Calculated properties

Q: What does PBEsol give for Ca4Mg2As2BiSb in Cm (uniaxially strained by +0.5% along [001])?
A: The calculated band-gap energy is 0.85 eV.

Task: estimate the vdW-DF-cx result for Sc6In2N in Fm-3m.
Answer: ΔH_f -0.86 eV atom⁻¹

Task: estimate the Stillinger-Weber (force field) result for ordered HgS0.25Se0.75 in Pmm2 (remark: without LO-TO splitting).
Answer: highest phonon wavenumber at q = 0 (without LO–TO splitting) 334 cm-1

Task: estimate the GFN1-xTB (tight binding) result for 1T-TiS2 in P-3m1 (uniaxially strained by +2% along [0001]) (remark: doubtful: it relaxed to a cell whose proportions differ from the given one's by over 8%).
Answer: N(E) within ~0.2 eV of E_F 1.580 states/eV per atom, mean Fermi speed 0.495 10⁵ m/s, energy difference ΔE with respect to the unstrained lattice 0.847 meV per atom and uniaxial normal stress (compression negative) 1.204 GPa

Q: What does r2SCAN+D3(BJ) give for Nb2Re2S7Te in Pm?
A: The bulk modulus B_0 is 54 GPa.

Task: estimate the r2SCAN+D3(BJ) result for MoSe2 in P21/m (-1.2% biaxial strain in the (001) plane) (remark: doubtful: the average over energy may be far from the value at the Fermi level itself, and can even change the other way).
Answer: N(E) within ~0.2 eV of E_F 0.167 states/eV per atom

Q: What does PBEsol give for Ba2AgCd4Al3 intermetallic in P-4m2 (same cell size and shape as Ba2AgIn4Al3)?
A: The bulk modulus B_0 is 43 GPa.

Task: estimate the PBEsol result for Fe2CoNiB4 in Amm2 (+1% biaxial strain in the (010) plane).
Answer: V/N 7.7 Å³/atom

Task: estimate the r²SCAN result for triclinic CuWO4 (P = 1.5 GPa).
Answer: V/N 11.0 Å³/atom
When CuWO4 (P-1) at ambient pressure is measured, the volume is 11.02 Å³/atom (diffraction).

Task: estimate the PBEsol result for ErOF in R-3m (-1% biaxial strain in the (0001) plane).
Answer: maximum atom-resolved spin moment 2.869 Bohr magnetons, energy difference ΔE with respect to the unstrained lattice 2.236 meV per atom and direction-averaged in-plane stress σ_ip (positive for tension) -2.516 GPa

Q: What does LDA+U give for Ba3MnSb2O6 in P-3m1?
A: The N(E) within ~0.4 eV of E_F is 0.227 states/eV per atom, the degree of spin polarisation around E_F is 4.80 % and the maximum atom-resolved spin moment is 4.402 Bohr magnetons.

Q: What does PET-OMAD-S (machine-learned potential) give for AlGaN2 in P3m1?
A: The Hill-averaged shear modulus G_H is 106.5 GPa, the Young's modulus (Voigt–Reuss–Hill average) is 268.7 GPa, the elastic tensor component C11 is 346.5 GPa, the elastic tensor component C12 is 130.0 GPa, the elastic tensor component C13 is 94.49 GPa and the elastic tensor component C33 is 360.7 GPa.

Q: What does PBEsol give for Y4FeZn3 intermetallic in P4/mmm?
A: The V/N is 20.9 Å³/atom.

Task: estimate the rev-vdW-DF2 result for WInOCl4 in C2/m (same cell size and shape as WInOBr4).
Answer: calculated band-gap energy 0.00 eV

Q: What does r²SCAN give for FeSbSe in P21/c (-1.2% isotropic strain within the (001) plane)?
A: The longest Fe bond length in the first coordination shell is 2.808 Å and the lattice strain Δd/d_0 of the (001) planes is 0.488 %.

Task: estimate the SevenNet-0 (machine-learned potential) result for strontium hafnium titanium oxide (Sr3HfTiO7) in I4mm (+1.5% isotropic strain within the (110) plane).
Answer: energy difference ΔE with respect to the unstrained lattice 4.796 meV per atom and direction-averaged in-plane stress σ_ip (positive for tension) 3.544 GPa

Q: What does HSE06 give for lead arsenide (PbAs) in C2/m (uniaxially strained by -4.5% along [001])?
A: The N(E) within ~0.4 eV of E_F is 0.124 states/eV per atom.

Q: What does optPBE-vdW give for strontium lithium arsenide (SrLiAs) in P63/mmc?
A: The V/N is 24.1 Å³/atom.
As measured, SrLiAs (Pnma) has a volume of 23.13 Å³/atom (295 K, diffraction).

Task: estimate the PET-OMat-S (machine-learned potential) result for Pt6Zn3Al2Ga intermetallic in Cmmm.
Answer: lowest optical-branch frequency at the BZ center (negative for an imaginary mode) 49.35 cm-1

Task: estimate the r²SCAN result for cadmium mercury zinc sulfide (CdHgZn2S4) in Aem2.
Answer: electron effective mass 0.15 m₀

Task: estimate the HSE06 result for Ga7P2As3Sb2 in Cm (at 0.5 GPa).
Answer: calculated min. direct gap 0.982 eV and median optical transition energy 4.557 eV

Q: What does PBEsol give for CrPd6Zn intermetallic in P4/mmm (uud state)?
A: The net magnetic moment μ is 0.08 μB per atom.

Task: estimate the r²SCAN result for NiRh2Ti3 intermetallic in P-3m1.
Answer: N(E) within ~0.2 eV of E_F 1.111 states/eV per atom

Task: estimate the PBEsol result for ScO2 in Fm-3m.
Answer: N(E) within ~0.2 eV of E_F 1.030 states/eV per atom, mean Fermi speed 2.791 10⁵ m/s and energy relative to the C2/m phase 349.5 meV per atom

Task: estimate the PBEsol result for LaTaN2O in Fmmm (-1.5% biaxial strain in the (001) plane).
Answer: electron effective mass 0.35 m₀

Q: What does PET-OMat-S (machine-learned potential) give for titanium aluminum gallium nitride (Ti6AlGa2N3) in C2/c?
A: The S-wave velocity of the polycrystalline material is 3.970 km/s and the Debye temperature derived from elastic moduli is 554.6 K.

Task: estimate the LDA result for palladium sulfide (PdS) in P63/mmc (-1% isotropic strain within the (0001) plane).
Answer: V/N 15.3 Å³/atom
As measured, unstrained PdS (P42/m) has a volume of 17.08 Å³/atom (diffraction).

Task: estimate the PBEsol result for ZnHg4Se2Te3 in Cm.
Answer: V/N 30.7 Å³/atom

Task: estimate the SOGGA11 result for CuGe2SSe2 in Imm2.
Answer: V/N 18.2 Å³/atom

Q: What does r²SCAN give for potassium tantalum bromide (K2TaBr6) in Fm-3m?
A: The N(E) within ~0.2 eV of E_F is 0.965 states/eV per atom.

Task: estimate the r²SCAN result for Sc4SeTe2 in R-3m.
Answer: V/N 24.6 Å³/atom

Task: estimate the PBEsol result for AgCdSeF in P4/nmm (on the lattice of AgPbSeF).
Answer: N(E) within ~0.2 eV of E_F 0.158 states/eV per atom